Simulation summary

crystal, symmetry, method, remark, result, expt.
4H-SnS2, P63mc, mTASK, -, theoretical band-gap energy 2.53 eV, "band gap 2.22 eV (4-layer polytype, optical absorption)"
Mg2AgAlS4 (magnesium silver aluminum sulfide), "Fmm2, no. 42", PBEsol, -, mean atomic volume 21.6 Å3/atom, -
Pd7Ge (palladium germanide), "Fm-3m, no. 225", rSCAN, doubtful: it includes the strain energy of another functional's geometry, formation energy -0.19 eV/atom, -
BaYCu2Ga2 intermetallic, "P-3m1, no. 164", PET-MAD-S 1.6 (machine-learned potential), -, formation energy -0.47 eV/atom, -